DFT results

Calculations on tetragonal B2 N1 P1 in I-42d (-1.2% (001) biaxial strain) with r2SCAN yield an atomic volume of 8.4 Å3/atom.
With PBEsol, we obtain for Sr2AuO2F in R-3m an atomic volume of 18.8 Å3/atom.
With rev-vdW-DF2, we obtain for RhAgCu2 in Fm-3m an atomic volume of 13.6 Å3/atom.
With LDA, we obtain for YPt4In in F-43m an atomic volume of 17.6 Å3/atom.
Calculations on monoclinic As2 P1 Sb3 Y6 in C2/m with MACE-MPA-0 (machine-learned potential) yield an atomic volume of 27.0 Å3/atom.
Calculations on 2H-WS2 (uniaxial [11-20] strain of +1%) with PET-OMAD-S+D3(BJ) (machine-learned potential) yield an atomic volume of 16.6 Å3/atom. Experiment gives unstrained WS2 (P63/mmc) a volume of 17.68 Å³/atom (diffraction).
Calculations on tetragonal Ag1 Cu1 In1 in I4mm with HSEsol yield an atomic volume of 16.5 Å3/atom.
With HISS, we obtain for MnGaSn in I4mm (+1% biaxial strain in the (001) plane) an atomic volume of 20.7 Å3/atom.
With r2SCAN+D3(BJ)+SOC, we obtain for Li2LuBiTe4 in P2/m an atomic volume of 28.2 Å3/atom.
With r2SCAN, we obtain for orthorhombic La4 O4 Se3 in Amm2 (-2.4% (010) biaxial strain) an atomic volume of 20.5 Å3/atom. Measurements on unstrained La4 O4 Se3 (Amm2) find a volume of 21.02 Å³/atom (298 K, diffraction).
With PBEsol, we obtain for orthorhombic As1 Bi1 Sr4 in Cmcm an atomic volume of 34.8 Å3/atom.
Calculations on tetragonal Cl4 Rb3 Tl1 in I4/mmm (+3% (100) biaxial strain) with r2SCAN yield an atomic volume of 37.2 Å3/atom.
Calculations on CdSnSeO6 in P312 with MACE-MPA-0 (machine-learned potential) yield an atomic volume of 12.7 Å3/atom.
With SCAN, we obtain for tetragonal ordered Mg0.6Zn0.4Se in I-4m2 an atomic volume of 24.6 Å3/atom.
Calculations on 1T-SnSe2 (uniaxial [1-100] strain of +1.5%) with rVV10 yield an atomic volume of 27.2 Å3/atom. In experiments on unstrained SnSe2 (P-3m1), the volume is 25.64 Å³/atom (diffraction).
With PBEsol, we obtain for trigonal Cs2 Na1 O9 Ta3 in P-3m1 an atomic volume of 13.2 Å3/atom.